Crystal, Space group, Case, Functional, Remark, Result, lab value
CaMgSc₄In₆, No. 12, -, HISS, -, average volume per atom 23 Å3/atom, -
HfZr₂S₂Se₄, No. 156, "(0001) biaxial strain, ε∥ = +1.5%, ε⊥ = 0", HSE06+D3(BJ), -, computed smallest direct gap 1.646 eV; ΔE vs. the undeformed cell 5.139 meV atom⁻¹; direction-averaged in-plane stress σip (positive for tension) 2.311 GPa, -
ordered TiS₁.₅Te₀.₅, No. 31, -, r²SCAN+rVV10, -, frequency of the lowest Γ-point optical mode (negative values denote imaginary frequencies) 17.38 cm-1, -
Sr2PtH4, I4/mmm, +1% biaxial strain in the (001) plane, vdW-DF3-opt1, -, average volume per atom 14 Å3/atom, -
Sr2ZnPBi, P21/m, -, r2SCAN, -, E_form -1.0 eV per atom, -
Ba₃Sr₂CaF₆, No. 12, -, PBEsol, -, average volume per atom 27 Å3/atom, -
Ga₂Al₅P₄As₃, No. 160, at the lattice parameters of Ga₂Al₅P₄Sb₃, HSE06, -, computed electronic band gap 1.6 eV, -
CdHg₅S₂Se₄, No. 1, -, HISS+SOC, -, computed smallest direct gap 0.535 eV, -
ZrCuGe, No. 194, -, PBEsol, -, stiffness matrix element C33 145.5 GPa; stiffness matrix element C44 96.82 GPa; Drude plasma energy ħω_p averaged over directions 3.922 eV; unscreened plasma energy in the basal plane 3.274 eV; Drude plasma energy ħω_p along the c axis 4.971 eV; ρ × λ (directional average) 16.16 10⁻¹⁶ Ω m², -
Al₂In₂PAsSb₂, No. 8, -, r2SCAN, -, computed smallest direct gap 0.166 eV, -
Cs₂Li₂OIBr, No. 107, -, r2SCAN, -, frequency of the lowest Γ-point optical mode (negative values denote imaginary frequencies) -303.0 cm-1; one-third of the trace of the high-frequency dielectric tensor 3.314; static refractive index n(0) averaged over directions 1.820; birefringence Δn (ne − no) 0.086, -
MgCdZnS₃, No. 160, uniaxially strained by +2% along [112̄0], PBEsol, -, static dielectric constant ε0 9, -
CaMgGa₂Al, No. 22, -, HSE06, -, average volume per atom 21 Å3/atom, -
ZrNb₃C₂N₂, No. 156, -, SevenNet-0 (machine-learned potential), -, frequency of the lowest Γ-point optical mode (negative values denote imaginary frequencies) 77.99 cm-1, -
InSb, I4/m, -, PBEsol, -, E_form 0.0 eV per atom, InSb (F-43m): formation enthalpy = -30.5 kJ/mol
RuNi2Al3, P-3m1, -, HSE03, -, computed electronic band gap 0.0 eV, -
Rh2Cu3, I4/mmm, at 16 GPa, r2SCAN, -, average volume per atom 12 Å3/atom, -
NaAlAsH, No. 186, pressurized to 3 GPa, PBE0, -, frequency of the lowest Γ-point optical mode (negative values denote imaginary frequencies) 69.00 cm-1, -
SrBaSi, No. 131, -, PBEsol, -, E_form -0.3 eV per atom, -
V₅TaIr₂, No. 115, -, HSE06, -, DOS near EF (about ±0.2 eV) 0.343 states/eV per atom, -
Ti₂SSeTe₂, No. 156, at the lattice parameters of Hf₂SSeTe₂, r²SCAN+D3(BJ), -, DOS near EF (about ±0.4 eV) 0.595 states/eV per atom, -
HgTl₂PbBr₄, No. 12, "(010) biaxial strain, ε∥ = -2.25%, ε⊥ = 0", r2SCAN, without LO-TO splitting, highest Γ-point phonon frequency 134 cm-1, -
LaAu4ZnIn, I-4m2, -, PBEsol, -, bulk elastic modulus 115 GPa, -
Cd2Zn4SeS5, P1, -, DD-RSH-CAM, -, computed electronic band gap 3.2 eV, -
boron nitride, No. 216, "[110], [001] shear strain component = +2.25%", r2SCAN, -, mean nearest-neighbour distance 1.549 Å; shortest bond length from N to its first coordination sphere 1.549 Å; distance from nitrogen to the furthest atom in its first coordination sphere 1.581 Å, -
TaNb₃C₂P₂, No. 156, -, PBEsol, -, bulk elastic modulus 246 GPa, -
Cu₂GaGe₃, No. 115, -, r2SCAN, -, DOS near EF (about ±0.2 eV) 0.242 states/eV per atom; Drude plasma energy ħω_p averaged over directions 7.459 eV; unscreened plasma energy in the basal plane 7.366 eV; Drude plasma energy ħω_p along the c axis 7.641 eV; ρ × λ (directional average) 9.550 10⁻¹⁶ Ω m²; resistivity–mean free path product in the basal plane 9.506 10⁻¹⁶ Ω m², -
Cs₂PdH₃Cl, No. 38, -, HSE06, -, crystallographic density Dx 3.687 g/cm^3; mean nearest-neighbour distance 2.168 Å; unit cell dimension a 4.435 Å; b-axis lattice constant 9.855 Å; lattice parameter c 8.464 Å; H-site bond distance averaged over the first neighbor shell 1.617 Å, -
CaNiSi2, R3m, -, WC, -, computed electronic band gap 0.0 eV, -
CaTi₂Ir₂, No. 139, -, rMS-RPBEl, -, E_form -0.6 eV per atom, -
SrCu₂Zn, No. 166, -, PBEsol, -, DOS near EF (about ±0.2 eV) 0.445 states/eV per atom; average Fermi velocity 7.119 10⁵ m/s; GH 25.42 GPa; E_Hill 66.38 GPa; stiffness matrix element C11 131.5 GPa; stiffness matrix element C12 57.06 GPa, -
SnGeSi₄, No. 119, -, PET-OMAD-S (machine-learned potential), -, GH 37.39 GPa; E_Hill 95.97 GPa; stiffness matrix element C11 132.0 GPa; stiffness matrix element C12 35.34 GPa; stiffness matrix element C13 55.13 GPa; stiffness matrix element C33 109.0 GPa, -